Calculated properties

* SiSn in F-43m, (110) surface, 4.3 Å film, hydrogen-capped: HSE06@PBE calculated band-gap energy 2.57 eV
* SiO2 in P6422: r²SCAN calculated band-gap energy 6.12 eV; vs expt.: SiO2 (quartz, P3121): band gap 9.0 eV (approximate)
* ordered Zn0.125Cd0.875Te in P3m1: r²SCAN directionally averaged hole effective mass (harmonic mean) 0.256 mₑ
* LaMn2Si2 in I4/mmm, Ga substituting for Si, 1 in 10: GGA-PBE a-axis lattice constant 4.026 Å, c 10.68 Å, avg. dopant–NN distance (4 neighbors) 2.472 Å, relative variation of the volume per atom 1.102 %
* Ga3As2Sb in I-4m2, (100) surface, 4.1 Å film: PBE+D3(BJ) calculated Eg^dir 0.962 eV
* NbWO4 in Cmmm: DFT-LDA average DOS within approximately ±0.4 eV of the Fermi level 0.431 states/eV per atom
* SrNbO3 in C2/m, N_O (4-fold site), sublattice concentration 1/18: DFT-LDA substitution energy 2.51 eV
* GdLi(110) surface in Pm-3m, t_film = 5.2 Å: GGA-PBEsol net magnetic moment μ 3.80 μB per atom
* PdNi, film with its surfaces parallel to the (100) planes, thickness ≈ 13 Å, indexed as {111} in the underlying cubic cell, Cu substituted for the outermost Pd: GGA-PBEsol average nearest-neighbor distance 2.483 Å, geometric thickness (center to center of the outermost atoms) 10.54 Å, distance from a substituent to the closest unsubstituted atom of the slab 2.535 Å
* rock-salt ZrC in Fm-3m, (001) surface, 11.8 Å film: GGA-PBE average nearest-neighbor distance 2.309 Å, slab thickness d between the centres of the outermost atoms 9.395 Å, shortest interatomic distance 2.251 Å
* NbWSe4 in P-6m2, As_Se (next to 3 Nb), sublattice concentration 1/16: PBE+D3(BJ) average DOS within approximately ±0.4 eV of the Fermi level 0.435 states/eV per atom
* Sc2S3(010) surface in C2/m, t_film = 21.9 Å: GGA-PBEsol VBM depth below vacuum 5.39 eV
* R8 Ge, at a (0001) biaxial strain of +2.4%: DFT-LDA average DOS within approximately ±0.4 eV of the Fermi level 0.204 states/eV per atom
* Tl2O, V_Tl^0 in a sheet, O-rich limit, 36-atom supercell: r²SCAN ΔEf 0.59 eV
* Mn3InC in Pm-3m: GGA-PBEsol calculated band-gap energy 0.00 eV
* Cd5SSe4 in R3m: SevenNet-l3i5 (machine-learned potential) modulus of rigidity (Hill average) 14.33 GPa, Hill-averaged Young's modulus 38.98 GPa, C11 69.37 GPa, C12 36.63 GPa, C13 32.85 GPa, C33 73.77 GPa
* Mo2Si3C5 in R3m, Sb substituting for Si (site 3 of 3), 1 in 12: AM05 average DOS within approximately ±0.4 eV of the Fermi level 0.342 states/eV per atom
* galena (PbS): SevenNet-l3i5 (machine-learned potential) mean atomic volume 27.1 Å³ per atom; vs expt.: volume 25.86 Å³/atom (120 K, diffraction)
* WCu in Cmme, (001) surface, 8.0 Å film: EAM (force field) E_surf 2.98 J/m2
* ordered Na0.75Li0.25S in P3m1, N_S (site 4 of 8), 4.17% N substitution: GGA-PBEsol cell spin magnetic moment 1 Bohr magnetons, largest local spin magnetic moment μ_spin 0.401 Bohr magnetons
* LaSi2TaO8(100) surface in I-4m2, t_film = 6.9 Å: PBE0@PBE calculated Eg^dir 5.969 eV
* LiF, film with its surfaces parallel to the (001) planes, ~10 Å thick, outermost Li replaced by Na: MS2 VBM depth below vacuum 6.52 eV
* ordered Sb2Se1.5Te1.5 in P-1, Ge_Sb (next to 2 Se and 4 Te), sublattice concentration 1/12: PET-OMat-S+D3(BJ) (machine-learned potential) substitution energy -0.06 eV
* VO2, film with its surfaces parallel to the (100) planes, ~9 Å thick, outermost O replaced by S: r²SCAN average DOS within approximately ±0.2 eV of the Fermi level 0.280 states/eV per atom, degree of spin polarisation around EF 75.88 %, largest local spin magnetic moment μ_spin 1.137 Bohr magnetons
* ordered Al0.5Ga1.5BP3 in Pm, P_Ga^0 (site 2 of 3), 24-atom cell, μi = μi(pure element): PBEsol+D3(BJ) (remark: doubtful: it includes the strain energy of another functional's geometry) ΔEf 1.88 eV
* ordered Hf0.5Ti0.5C(11-20) surface in R-3m, t_film = 8.0 Å: GGA-PBE E_surf 3.47 J/m2
* ordered MoS0.5Se0.25Te1.25 in Pm, V_Te^0 (site 4 of 5), 24-site supercell: rev-vdW-DF2 average outward movement of the atoms coordinating the defect site -0.033 Å, maximum change in position of a host atom 0.127 Å
* Sc2CuS3Se in P-6m2, As_Se, sublattice concentration 1/4: DFT-LDA (remark: doubtful: it includes the strain energy of another functional's geometry) substitution energy 1.85 eV
* K2MgCl4(100) surface in I4/mmm, t_film = 4.9 Å: HSE06@PBE electron affinity (EA) 1.47 eV
* ordered Sc0.25Ga0.5Al0.25N in P2/m: GGA-PBEsol calculated band-gap energy 1.29 eV
* Hf2Ag(100) surface in I4/mmm, t_film = 6.4 Å: GGA-PBE workfunction 3.54 eV
* Cs2HgGeCl6 in Amm2: GGA-PBEsol average DOS within approximately ±0.4 eV of the Fermi level 0.051 states/eV per atom